Simulation summary

ordered PbS0.4Se0.6 in #12 by GGA-PBE -> min. optical phonon freq. at Γ (imag. as negative) 20.52 1/cm
ordered Ge0.5Si0.5O2 in #20, Al_Ge, 1 in 4 by PET-OMat-S (machine-learned potential) -> ΔE_sub -1.31 eV
Co (cobalt metal), (0001) slab, about 8 Å thick, with Pd for the outermost Co by r²SCAN -> WF 4.75 eV
Ge2SiC3 in Cm, (010) surface, 9.6 Å film by RPBE -> calculated bandgap 0.17 eV
ordered GeSe0.75S0.25 in #6 by GW (G0W0 from PBE) -> calculated bandgap 1.04 eV [observed: GeSe0.75S0.25 (alloy, Pnma): band gap = 1.27 eV (nanostructure, diffuse reflectance)]
W2B in I4/mcm, (101) surface, 7.2 Å film by GGA-PBEsol -> WF 4.39 eV
YNbO4 (yttrium orthoniobate) in #13, (001) surface plane, 13.1 Å film by HSE -> electron affinity χ 3.34 eV
beta-Zr2N2S, Sb_S, 1 in 8 by r2SCAN0 (remark: doubtful) -> net spin magnetisation per cell 0.000 μB, largest single-site spin moment (m_max) 0.000 μB
InCl in Cmcm, (001) surface, 6.8 Å film by GGA-PBE -> calculated bandgap 2.32 eV
2H-gold, (10-10) surface plane, 20.2 Å film by GGA-PBE -> specific surface energy 0.72 J/m² [observed: Au (Fm-3m): mean surface energy = 1.41 J/m² (near melting point)]
Co3Pt3Ni2 in #160, Cu_Pt (next to 3 Ni and 9 Pt), 8.33% Cu by GGA-PBE -> DOS within ~0.4 eV of EF 1.227 states/eV per atom, degree of spin polarisation around EF -60.06 %, net spin magnetisation per cell 29.15 μB, largest single-site spin moment (m_max) 1.972 μB
Pb3Sn in #194, (0001) surface plane, 5.6 Å film by GGA-PBE (remark: doubtful) -> DOS within ~0.2 eV of EF 0.583 states/eV per atom
AgP2BiS6, Pb_P (site 1 of 2) in a sheet, 1 in 6 by GGA-PBEsol (remark: doubtful) -> net spin magnetisation per cell 0.420 μB, largest single-site spin moment (m_max) 0.028 μB
ordered Sn0.125Si0.375Ge0.5 in #215 by GGA-PBE -> E_mix (ref. SiGe and SnGe, both F-43m) 40.76 meV per atom
CoCuSi4 in R-3m by GGA-PBEsol -> formation energy -0.25 eV atom⁻¹
ordered Mg0.2Cd0.8O in #12, In_Cd (site 2 of 2), 1 in 12 by GGA-PBE -> DOS within ~0.4 eV of EF 0.044 states/eV per atom